Simulation summary

| Formula | Symmetry | Case | experiment | Method | Remark | Result |
|---|---|---|---|---|---|---|
| cubic IrSn2 | Fm-3m, cubic | palladium-for-tin substitution, 1 in every 16 substituted | - | LDA | - | near-Fermi-level density of states (DOS, window half-width ≈ 0.4 eV) 0.478 states/eV per atom |
| tetragonal Cu2Fe4Ni5Pt | I4/mmm, tetragonal | - | - | GAM | doubtful: it includes the strain energy of another functional's geometry | heat of formation -0.03 eV atom⁻¹ |
| cubic Cu4IrTa | F-43m, cubic | - | - | r2SCAN | - | length of lattice vector a 6.711 Å |
| MgNiSi | Pnma | Fe substituting for Ni, 1 in 8 | - | HSE06 | - | near-Fermi-level density of states (DOS, window half-width ≈ 0.4 eV) 0.260 states/eV per atom |
| monoclinic Pd8SbTe2 | C2/m, monoclinic | - | - | PBEsol | - | volume 16.6 Å^3/atom |
| (10-10) rhombohedral Al4Ir2LaPd surface | R-3m, rhombohedral | 4.9 Å thick film | - | BLYP | doubtful | near-Fermi-level density of states (DOS, window half-width ≈ 0.2 eV) 0.505 states/eV per atom |
| hexagonal MgPbSSe | P-6m2, hexagonal | neutral lead-on-selenium antisite, 32-atom supercell | - | HSE06 | doubtful | computed max. energy gap near E_F 0.252 eV; total magnetization of the cell 0.500 μB; largest local magnetic moment (spin contribution) 0.125 μB |
| (0 1 0) anticotunnite lithium oxide surface | - | 9.3 Å thick film | bulk Li2O (Fm-3m): optical gap = 6.6 eV (optical absorption) | HSE12s | - | computed E_gap 3.88 eV |
| monoclinic BaV2O6 (barium metavanadate) | C2/m, monoclinic | neutral missing oxygen atom (site 2 of 3), 27-atom simulation cell, with respect to the elemental phases | - | PBEsol | - | ΔE_f 4.38 eV |
| Rb2VF2Cl4 | C2/m | (110) surface, 5.6 Å film | - | HSEsol | - | net spin moment 0.11 μ_B/atom |
| monoclinic I5In2Tl3 | C2/m, monoclinic | lead-for-indium substitution, 1 in every 6 substituted | - | r2SCAN | - | length of lattice vector a 16.44 Å; lattice constant b 4.945 Å; cell length c 12.17 Å; average distance from the impurity site to the 6 nearest atoms 3.300 Å; change in average atomic volume -0.803 % |
| trigonal Ag3Al3Cu2 | P3m1, trigonal | - | - | WC | - | near-Fermi-level density of states (DOS, window half-width ≈ 0.4 eV) 0.305 states/eV per atom |